Crystal; Symmetry; Case; Functional; Volume [Å³/atom]; experimental value
ScAgGa; P-6m2; +0.75% uniaxial strain along [1-100]; r²SCAN; 18.4; -
SrNiAuCd; R3m, No. 160; -; OFR2; 22.9; -
SnP; C2/m; -; rVV10; 26.7; -
Ti2W; I4/mmm; -1.5% biaxial strain in the (001) plane; GGA-PBEsol; 15.9; -
Lu₃NbN₄; Cmmm, No. 65; -; SevenNet-0 (machine-learned potential); 12.6; -
VRuNiAu; Pmmm, No. 47; -; GGA-PBEsol; 13.2; -
Mg₄Pt₂InAl; P-6m2, No. 187; -; SG4; 18.5; -
Mg₇Ga; P-6m2, No. 187; -; r²SCAN; 21.4; -
PbSnO₃; Pnma, No. 62; -; r²SCAN; 13.5; PbSnO3 (Fd-3m): volume 15.39 Å³/atom (diffraction)
MgAu₂F₈; C2/m, No. 12; -; LDA; 12.9; MgAu2F8 (P21/c): volume 14.02 Å³/atom (diffraction)
Cd₂SnS₄; I-42m, No. 121; -; r²SCAN; 26.8; -
Ti4Co2Al3Ga3; I4/mmm; -; BLYP; 15.1; -
Ca2ZnO3; P21/m; -; HSE; 12.4; -
Ga₇P₃As₂Sb₂; R3m, No. 160; -; GGA-PBEsol; 23.1; -
CdSnTeO₆; P312, No. 149; -; MACE-MPA-0 (machine-learned potential); 13.5; -
hexagonal CrSi₂; -; -3% (0001) biaxial strain; BLYP; 11.9; unstrained CrSi2 (P6422): volume 12.02 Å³/atom (diffraction)